Calculated properties

Calculations on Co2MnSn [Fm-3m] with r2SCAN meta-GGA yield a shear modulus of 92 GPa and a tensile modulus of 235 GPa. Calculations on Fe₆Be₃Ga₂Si₅ [P4/mmm, #123] with GGA-PBEsol yield a shear modulus of 120 GPa and a tensile modulus of 300 GPa. With r2SCAN meta-GGA, we obtain for ScRh₂In [Fm3̄m, #225] a shear modulus of 81 GPa and a tensile modulus of 209 GPa. With r2SCAN meta-GGA, we obtain for NaCdSb [Pnma, #62] a shear modulus of 16 GPa and a tensile modulus of 43 GPa. With r2SCAN meta-GGA, we obtain for LiBa₂AlS₄ [P2₁/m, #11] a shear modulus of 24 GPa and a tensile modulus of 61 GPa. Measurements on ZrCoSb (F-43m) find a Young's modulus of 207 GPa (sound velocities). Calculations on ZrCoSb [P-62m] with r2SCAN meta-GGA yield a shear modulus of 65 GPa and a tensile modulus of 166 GPa. With r2SCAN meta-GGA, we obtain for B2 VMn a shear modulus of 83 GPa and a tensile modulus of 189 GPa. Calculations on NaCu7Ti2Se8 [P-4m2] with r2SCAN meta-GGA yield a shear modulus of 20 GPa and a tensile modulus of 53 GPa. With r2SCAN+rVV10, we obtain for OsSiS [Pmn2₁, #31] a shear modulus of 138 GPa and a tensile modulus of 334 GPa. With r2SCAN meta-GGA, we obtain for RuOs₂B₆ [Pmmn, #59] a shear modulus of 184 GPa and a tensile modulus of 462 GPa. With r2SCAN meta-GGA, we obtain for Cd₂ZnO₃ [Imm2, #44] a shear modulus of 22 GPa and a tensile modulus of 62 GPa. Calculations on vanadium(V) oxide (V₂O₅) [C2/m, #12] with r2SCAN+U+rVV10 yield a shear modulus of 30 GPa and a tensile modulus of 78 GPa.